First-principles data

Formula & Space group & Case & Method & Remark & Result & experiment \\
\hline
ScZrCu2 & Pm & - & PBE & - & density of states within about 0.2 eV of the Fermi level 0.827 states/eV per atom; mean Fermi velocity 1.962 10⁵ m/s & - \\
alpha-cristobalite-type CO2 & P41212 & at 9 GPa & PBEsol & - & volume 7.1 Å³ per atom & CO2 (Pa-3) at ambient pressure: volume = 14.82 Å³/atom (150 K, diffraction) \\
HfNbV2Se8 & P2/m & - & SCAN & - & calculated band gap 0.00 eV & - \\
CuPt-ordered Ga2PAs & - & - & LDA & - & energy relative to the P3m1 order with 17% unlike pairs 0.224 meV/atom & - \\
CdI2 & P42/nmc & - & r2SCAN+D3(BJ) & doubtful & mean distance to the nearest neighbour 2.807 Å; lattice constant c 12.77 Å & - \\
GaAlP2 & P3m1 & - & PBEsol & - & lowest optical phonon at the zone centre (negative if imaginary) 86.72 cm⁻¹; mean electronic relative permittivity 9.464 & - \\
PbB2SnO6 & R-3 & - & MACE-MPA-0 (machine-learned potential) & - & lowest optical phonon at the zone centre (negative if imaginary) 78.50 cm⁻¹ & - \\
Hf2ZrS6 & P-3m1 & -0.75% uniaxial strain along [1-100] & PBE+D3(BJ) & - & lattice constant a 3.597 Å; lattice constant c 17.27 Å; density 5.471 g/cm³; mean distance to the nearest neighbour 2.540 Å; shortest distance from S to its first shell of neighbours 2.536 Å; longest distance from S to its first shell of neighbours 2.553 Å & - \\
NaCl-type HgO & - & - & PBE+D3(BJ) & doubtful & density of states within about 0.2 eV of the Fermi level 0.258 states/eV per atom & - \\
TlTaO4 & Cmc21 & - & PBEsol & - & electron effective mass 0.36 electron masses & - \\
Mg & Im-3m & - & AM05 & - & volume 22.4 Å³ per atom & Mg (P63/mmc): volume = 23.24 Å³/atom (diffraction) \\
monoclinic ZrO2 & - & +2% biaxial strain in the (001) plane & HSE06@PBE & - & calculated smallest direct gap 5.561 eV & unstrained ZrO2 (monoclinic, P21/c): smallest direct gap = 5.3 eV (electron energy loss spectroscopy) \\
MoRu & P-6m2 & - & MACE-MPA-0 (machine-learned potential) & - & volume 14.9 Å³ per atom & - \\
Ag3Cu3Sn2 & Pm & +2% biaxial strain in the (001) plane & PBE+D3 & - & calculated band gap 0.00 eV & - \\
GaBNP & P-6m2 & - & LDA & - & formation energy -0.09 eV per atom & - \\
ScGa2PO7 & Cm & - & HSE06 & - & calculated band gap 6.09 eV & - \\